{"formula": "C4H15B11Br6Sn", "sg": "P-1", "xc": "r²SCAN+rVV10", "calculated smallest direct gap [eV]": 4.061}
{"formula": "Sr2LiAuP2", "sg": "#25", "xc": "DFT-PBEsol", "volume [Å³ per atom]": 22.2}
{"formula": "Mn2FePd9", "sg": "#164", "xc": "rVV10", "remark": "doubtful: it includes the strain energy of another functional's geometry", "formation energy [eV per atom]": -0.14}
{"formula": "NaHS", "sg": "#129", "xc": "SevenNet-l3i5+D3(BJ) (machine-learned potential)", "formation energy [eV per atom]": -0.75, "measured": "NaHS (R-3m): formation enthalpy -56.76 kcal/mol, or -0.8205 eV/atom"}
{"formula": "C10H4Br4N2", "sg": "#9", "case": "P = 2 GPa", "xc": "rVV10", "hole mass (harmonic mean over directions) [m_e]": 6.909}
{"formula": "MgCdC2O6", "sg": "#148", "case": "constrained to the MgFeC2O6 lattice", "xc": "DFT-r2SCAN", "elastic constant C33 [GPa]": 176.7, "elastic constant C44 [GPa]": 61.58, "Poisson's ratio (Hill average)": 0.338, "longitudinal speed of sound in a polycrystal [km/s]": 7.543, "transverse speed of sound in a polycrystal [km/s]": 3.735, "elastic Debye temperature [K]": 591.1}
{"formula": "UBi", "sg": "Pm-3m", "xc": "DFT-r2SCAN", "volume [Å³ per atom]": 28.6, "measured": "UBi (Fm-3m): volume 32.22 Å³/atom (diffraction)"}
{"formula": "CdAs2", "sg": "I4122", "case": "-1% biaxial strain in the (110) plane", "xc": "SevenNet-l3i5+D3(BJ) (machine-learned potential)", "volume [Å³ per atom]": 24.6}
{"formula": "In4NP2Sb", "sg": "Pmm2", "xc": "DFT-r2SCAN", "density of states within about 0.2 eV of the Fermi level [states/eV per atom]": 0.097}
{"formula": "HfTa2S2Se4", "sg": "#156", "case": "+1.5% (0001) biaxial strain", "xc": "TASK", "density of states within about 0.2 eV of the Fermi level [states/eV per atom]": 0.539}
{"formula": "KF2H", "sg": "#166", "xc": "r²SCAN+rVV10", "calculated band gap [eV]": 7.29}
{"formula": "MnCu4S5", "sg": "#82", "xc": "DFT (LDA)", "density of states within about 0.2 eV of the Fermi level [states/eV per atom]": 0.762, "spin polarisation near the Fermi level [%]": 5.36, "largest spin moment on one atom [μB]": 2.936}
{"formula": "V2MoC2", "sg": "#36", "xc": "SevenNet-l3i5 (machine-learned potential)", "volume [Å³ per atom]": 10.3}
{"formula": "Y2PtZnO6", "sg": "#148", "xc": "DFT-HSE06", "mean electron effective mass [electron masses]": 1.34}
{"formula": "Rh8AgAu", "sg": "#10", "xc": "PET-OMat-S (machine-learned potential)", "volume [Å³ per atom]": 14.8}
{"formula": "Ta3FePt", "sg": "#67", "case": "constrained to the Ta3FeNi lattice", "xc": "DFT-PBEsol", "density of states within about 0.4 eV of the Fermi level [states/eV per atom]": 0.794, "spin polarisation near the Fermi level [%]": -8.92, "largest spin moment on one atom [μB]": 1.902}
{"formula": "Pt2AgIn4", "sg": "#166", "xc": "DFT-HSE06", "density of states within about 0.2 eV of the Fermi level [states/eV per atom]": 0.343}
{"formula": "Ge3SeTe2", "sg": "P3m1", "xc": "PET-OMAD-S (machine-learned potential)", "shear modulus (Hill average) [GPa]": 25.39, "Young's modulus (Hill average) [GPa]": 63.16, "elastic constant C11 [GPa]": 91.29, "elastic constant C12 [GPa]": 24.29, "elastic constant C13 [GPa]": 28.80, "elastic constant C33 [GPa]": 44.12}
{"formula": "Ca2Fe2N3", "sg": "#12", "xc": "SCAN+rVV10", "density of states within about 0.2 eV of the Fermi level [states/eV per atom]": 0.667}
{"formula": "W3Sn", "sg": "#223", "xc": "PET-OMAD-S (machine-learned potential)", "longitudinal speed of sound in a polycrystal [km/s]": 4.824, "transverse speed of sound in a polycrystal [km/s]": 2.550, "elastic Debye temperature [K]": 333.3}
{"formula": "MgInSnSb", "sg": "#99", "case": "uniaxial strain ∥ [001]: +1.5%, transverse dimensions constant", "xc": "DFT-PBEsol", "remark": "doubtful", "density of states within about 0.2 eV of the Fermi level [states/eV per atom]": 0.424, "mean Fermi velocity [10⁵ m/s]": 9.281}
{"formula": "CH4N2Se", "sg": "#113", "case": "+3% biaxial (001) strain at constant perpendicular cell length", "xc": "HSE06+D3", "calculated smallest direct gap [eV]": 4.775}
{"formula": "MgY2Ag", "sg": "P4mm", "xc": "rSCAN", "remark": "doubtful: it includes the strain energy of another functional's geometry", "energy relative to the P4/mmm structure [meV/atom]": 105.0}
{"formula": "TaNb3S8", "sg": "#44", "case": "P = 1.5 GPa", "xc": "r²SCAN+D3(BJ)", "calculated band gap [eV]": 0.00}